Computed values

Task: estimate the HISS result for a substitutional Au impurity at the Zn site (Au_Zn) (4-fold site) in Zn2VO4 (space group Imma, No. 74) (substituted fraction x = 1/8).
Answer: computed widest gap near the Fermi level 2.111 eV, computed gap between filled and empty levels 2.111 eV, net spin moment of the cell 3 μB and largest spin moment on one atom 0.843 μB

Q: What does DD-r²SCANH give for a neutral Sn monovacancy (V_Sn) in CaSn2O5 (space group Cmcm, No. 63) (48-atom simulation cell)?
A: The computed widest gap near the Fermi level is 4.129 eV, the computed gap between filled and empty levels is 4.129 eV, the net spin moment of the cell is 2 μB and the largest spin moment on one atom is 0.828 μB.

Q: What does PBEsol give for a substitutional Ge impurity at the As site (Ge_As) (site 6 of 8) in In3GaAl4As8 (space group Pm, No. 6) (substituted fraction x = 1/16)?
A: The computed widest gap near the Fermi level is 0.641 eV and the computed gap between filled and empty levels is 0.000 eV.

Task: estimate the optB88-vdW result for neutral antisite Se on the Mo sublattice (Se_Mo) (site 1 of 3) in WMo3S4Se4 (space group Pmm2, No. 25) (24-atom simulation cell).
Answer: computed widest gap near the Fermi level 0.317 eV and computed gap between filled and empty levels 0.000 eV

Q: What does r2SCAN give for a substitutional Cd impurity at the In site (Cd_In) in famatinite-type InGa3P4 (substituted fraction x = 1/4)?
A: The computed widest gap near the Fermi level is 1.690 eV and the computed gap between filled and empty levels is 0.000 eV.

Task: estimate the r2SCAN result for a substitutional Bi impurity at the Zn site (Bi_Zn) (site 1 of 2) in Zn3Ta2O8 (space group C2/c, No. 15) (substituted fraction x = 1/6).
Answer: computed widest gap near the Fermi level 2.755 eV and computed gap between filled and empty levels 0.573 eV
As measured, undoped Zn3Ta2O8 (C2/c) has a band gap of 4.5 eV (powder, UV-Vis diffuse reflectance).

Task: estimate the HSE06 result for neutral antisite In on the Al sublattice (In_Al) in In2GaAlP4 (space group Pc, No. 7) (32-atom simulation cell).
Answer: computed widest gap near the Fermi level 1.949 eV and computed gap between filled and empty levels 1.949 eV
Measurements on undoped Al0.25Ga0.25In0.5P (alloy, F-43m) find a band gap of 2.25 eV (disordered alloy, at direct-indirect crossover composition).

Task: estimate the HSE06 result for a neutral native Ag interstitial (Ag_i) in Ag2CdSnS4 (space group Pm, No. 6) (32-atom simulation cell).
Answer: computed widest gap near the Fermi level 0.234 eV and computed gap between filled and empty levels 0.000 eV

Task: estimate the r2SCAN result for Pd substituting for Ge in ZrGeO4 (space group I41/a) (1 in 4) (remark: doubtful).
Answer: computed widest gap near the Fermi level 1.685 eV

Q: What does revM06 give for In substituting for Nb (3-fold site) in Ba5Nb4O15 (space group P-3m1) (1 in 4) (remark: doubtful)?
A: The computed widest gap near the Fermi level is 1.712 eV.
Experimentally, undoped Ba5Nb4O15 (P-3m1) has a band gap of 3.8 eV.

Q: What does HSE06 give for a substitutional S impurity at the Cl site (S_Cl) (site 3 of 3) in a sheet of VNICl3 (5.56% S doping)?
A: The computed widest gap near the Fermi level is 1.507 eV, the computed gap between filled and empty levels is 1.507 eV, the net spin moment of the cell is 1 μB and the largest spin moment on one atom is 0.477 μB.

Task: estimate the r²SCANh result for Sr3HfGe2O9 (space group P-3m1, No. 164).
Answer: computed widest gap near the Fermi level 4.152 eV and computed gap between filled and empty levels 4.152 eV